DFT results

According to r2SCAN, Au5Ge3F [P1] has a formation energy of -0.2 eV/atom.
According to r2SCAN, tetragonal Cr1 Ge1 Y6 [P4/mmm, tetragonal] has a largest atomic magnetic moment of 4.20 μB, a magnetic polarization J of 0.06 T, a magnitude of the spin polarization at the Fermi level of 32 % and an energy by which FM order is favored over the best competing order of -82 meV per magnetic atom.
At the HSE06 level, trigonal Na1 Sc1 Te2 [P-3m1, trigonal] shows a computed band gap E$_{g}$ of 1.4 eV. In the lab, Na1 Sc1 Te2 (R-3m) shows a band gap of 1.2 eV (powder, optical absorption).
According to r2SCAN+U, Fe11O16 [P-4m2] has a largest atomic magnetic moment of 3.90 μB, a magnetic polarization J of 0.94 T, a magnitude of the spin polarization at the Fermi level of 100 % and an energy by which FM order is favored over the best competing order of -169 meV per magnetic atom.
According to r2SCAN, monoclinic Cu5 Si3 [P2$_{1}$/m, monoclinic] has a density of 6.33 g cm⁻³, an E$_{hull}$ (compound itself excluded from the hull) of 46 meV atom⁻¹, an E$_{coh}$ of 4.20 eV/atom and a density of states at the Fermi level of 0.24 per eV per atom.
At the r2SCAN+rVV10 level, YMoSbO7 [P2/c] shows a density of 4.57 g cm⁻³, an E$_{hull}$ (compound itself excluded from the hull) of 44 meV atom⁻¹ and an E$_{coh}$ of 5.72 eV/atom.
At the r2SCAN+U level, monoclinic C2 Fe1 Ga1 Li2 O14 Zn6 [Pc, monoclinic] shows a largest atomic magnetic moment of 3.76 μB, a magnetic polarization J of 0.00 T and an energy by which FM order is favored over the best competing order of -231 meV per magnetic atom.
According to r2SCAN, hexagonal silver chromium disulfide [P6$_{3}$mc, hexagonal] has a maximum altermagnetic spin splitting of 0.17 eV and a stabilization energy of the best altermagnetic state over the best non-altermagnetic state of 1.9 meV per magnetic atom.
At the PBEsol+DMFT at 600 K with a fixed double counting, paramagnetic level, ScCoGe [P-62m] (double counting: fixed, kelvin: 600) shows a charge gap of the paramagnetic DMFT solution of 0.0 eV, a correlation-induced mass enhancement calculated with DMFT of 1.60, a Sommerfeld constant per formula unit calculated within DMFT of 7.5 mJ/(mol K²), a largest long-lived local moment along one axis in paramagnetic DMFT of 0.40 μB and a largest single-axis instantaneous local moment from dynamical mean-field theory of 1.50 μB.
According to r2SCAN, CuAl2-type dimolybdenum boride has a density of 9.24 g cm⁻³, an E$_{hull}$ (compound itself excluded from the hull) of 24 meV atom⁻¹, an E$_{coh}$ of 6.14 eV/atom and a density of states at the Fermi level of 0.66 per eV per atom. Experimentally, it has a density of 9.3 g/cm³.
At the r2SCAN+rVV10 level, trigonal N6 Sn1 W2 Zr1 [P-3, trigonal] shows a density of 7.93 g cm⁻³, an E$_{hull}$ (compound itself excluded from the hull) of 154 meV atom⁻¹ and an E$_{coh}$ of 6.11 eV/atom.
At the RPBE against the same mixture relaxed again level, orthorhombic B4 Hf1 Mn1 [Pbam, orthorhombic] (compare: mixture) shows a RPBE energy relative to the mixture of competing phases of 14 meV atom⁻¹.
At the r2SCAN level, MoCrB4 [R-3m] shows a formation energy of -0.4 eV/atom.
At the r2SCAN level, tetragonal Ag1 Cs1 I2 [I4/mcm, tetragonal] shows a volume per atom of 40 Å3/atom.
At the r2SCAN+rVV10 level, trigonal Bi2 Mg1 Pd1 [P3m1, trigonal] shows a density of 9.06 g cm⁻³, an E$_{hull}$ (compound itself excluded from the hull) of 53 meV atom⁻¹, an E$_{coh}$ of 3.15 eV/atom and a density of states at the Fermi level of 0.54 per eV per atom.
At the derived from DFT (r2SCAN) level, tetragonal F14 H4 N1 Rb1 Si1 [I-4, tetragonal] shows an E$_{g}$ (r2SCAN starting point of G0W0) of 4.38 eV.
According to r2SCAN, Co3Ga [Fm-3m] has a volume per atom of 11 Å3/atom.
At the r2SCAN level, cubic B1 Co8 [Fm-3m, cubic] shows a total magnetic moment per atom of 1.4 μ_B/atom.
According to r2SCAN, Zr2TiO6 [P21/c] has a formation energy of -3.6 eV/atom.
At the HSEsol level, triclinic Ag2 C1 F6 O2 Ru1 [P-1, triclinic] (remark: the magnetic order is undecided) shows a largest atomic magnetic moment of 1.17 μB and a magnetic polarization J of 0.00 T.
At the r2SCAN level, tetragonal C1 Co6 Pd2 [P4/mmm, tetragonal] shows a bulk modulus B$_{0}$ of 197 GPa.
At the r2SCAN level, tetragonal Ge2 Mn2 Th1 [I4/mmm, tetragonal] shows a density of 8.58 g cm⁻³, an E$_{hull}$ (compound itself excluded from the hull) of -126 meV atom⁻¹, an E$_{coh}$ of 4.63 eV/atom and a density of states at the Fermi level of 0.26 per eV per atom.
According to r2SCAN, tetragonal In1 N3 Sc2 [I4/mmm, tetragonal] has a density of 5.78 g cm⁻³, an E$_{hull}$ (compound itself excluded from the hull) of 95 meV atom⁻¹ and an E$_{coh}$ of 5.53 eV/atom.
At the r2SCAN+U level, Er6Mn5O18 [P21/c] shows a density of 8.19 g cm⁻³ and an E$_{hull}$ (compound itself excluded from the hull) of 34 meV atom⁻¹.
According to r2SCAN+rVV10, orthorhombic Nb3 S8 V3 [Pmm2, orthorhombic] has a modulus of rigidity (G) of 78 GPa and an elastic modulus of 186 GPa.
At the r2SCAN level, monoclinic B1 C2 Ta1 Zr2 [C2/m, monoclinic] shows a total magnetic moment per atom of 0.0 μ_B/atom.
At the r2SCAN level, tetragonal Fe3 Ge2 Sc2 Si3 [P4/mnc, tetragonal] shows a volume per atom of 14 Å3/atom.
According to r2SCAN, tetragonal O6 Tc1 Te2 [I4cm, tetragonal] has a formation energy of -1.2 eV/atom.
At the r2SCAN+U level, orthorhombic Na1 Ni1 O4 Os1 [Pmc2$_{1}$, orthorhombic] shows a volume per atom of 11 Å3/atom.
According to r2SCAN, orthorhombic Co5 Ga6 [Immm, orthorhombic] has a modulus of rigidity (G) of 79 GPa and an elastic modulus of 202 GPa.
At the r2SCAN+rVV10 level, rhombohedral zinc dichloride [R-3m, rhombohedral] shows a formation energy of -1.4 eV/atom. Experiment gives ZnCl2 (phase not stated) a formation enthalpy of -415.05 kJ/mol (298.15 K).
According to r2SCAN, triclinic Gd3 Hf3 O11 Y1 [P1, triclinic] has a density of 8.40 g cm⁻³, an E$_{hull}$ (compound itself excluded from the hull) of 87 meV atom⁻¹ and an E$_{coh}$ of 7.31 eV/atom.